[DFT-PBEsol] SiGe (space group No. 8), at the lattice parameters of SiSn (remark: doubtful): mean density of states in a window of roughly ±0.2 eV centred on E_F = 0.046 states/eV per atom
[HSE06@PBE] ZrCl₄ (space group No. 13), -2.4% isotropic strain within the (001) plane: calculated lowest direct bandgap = 5.168 eV
[DFT-PBE] InN (space group F-43m), at 4.5 GPa: calculated E_g = 0.0 eV [measured: InN (zincblende, F-43m) at ambient pressure: band gap 0.61 eV (direct)]
[rVV10] SnZnSe₂ (space group No. 187) (remark: doubtful: the gap is so narrow that the bands may be inverted): CBM effective mass = 0.44 m_e
[DFT-PBE] In₂SbAs (space group No. 115): average distance from each atom to its closest neighbor = 2.749 Å, unit-cell parameter a = 4.537 Å, cell parameter along the c axis = 6.413 Å, mean distance d_avg of the 4 nearest atoms from the In site = 2.779 Å
[optB86b-vdW] CoNi₂Si₆ (space group No. 71): mean density of states in a window of roughly ±0.2 eV centred on E_F = 0.169 states/eV per atom
[HSE06@PBE] InGa₃Al₂Sb₆ (space group No. 8), ε = -2.4% along [010], all other strain components zero: calculated lowest direct bandgap = 0.873 eV
[SevenNet-0 (machine-learned potential)] GeSi5 (space group I-4m2), -1.5% biaxial strain in the (001) plane: lowest Γ-point phonon frequency excluding acoustic modes (imaginary reported as negative) = 129.7 cm^-1
[DFT-PBEsol] Cs₃BrI₂ (space group No. 123), +1.5% (001) biaxial strain, out-of-plane dimension fixed: direction-averaged hole mass m_h (harmonic mean) = 1.089 m_e, elastic strain energy = 1.860 meV atom⁻¹, mean in-plane normal stress in the tension-positive convention = 0.469 GPa
[DFT-PBEsol] TiMoN (space group I-4m2): mean density of states in a window of roughly ±0.2 eV centred on E_F = 0.546 states/eV per atom
[DFT (LDA)] HfZrSe₄, sheet, uniaxial strain of +1% parallel to the shortest primitive vector (remark: doubtful: the gap is so narrow that the bands may be inverted): CBM effective mass = 0.28 m_e
[PBE+D3(BJ)] gray As, -2.4% [11̄00] uniaxial strain: volume per atom = 21 Å^3/atom [measured: unstrained As (R-3m): volume 21.30 Å³/atom (4 K, diffraction)]
[hybrid DFT (HSE06)] BN (space group No. 187): calculated lowest direct bandgap = 5.843 eV [measured: BN (hexagonal (layered), P63/mmc): smallest direct gap 6.42 eV (film, 300 K, photocurrent excitation spectroscopy)]
[DFT-PBE] cubic SrZrO3 (space group Pm-3m) (remark: doubtful): direction-averaged hole mass m_h (harmonic mean) = 1.311 m_e
[DFT-PBE] diamond (C), +0.5% isotropic strain within the (111) plane: elastic strain energy = 0.657 meV atom⁻¹, mean in-plane normal stress in the tension-positive convention = 6.181 GPa
[DFT (LDA)] Ge₅SSe₂Te₂ (space group No. 1), ordered, space group Cm, 0% unlike pairs (remark: doubtful: so small a gap may close between the k-points): calculated E_g = 0.0 eV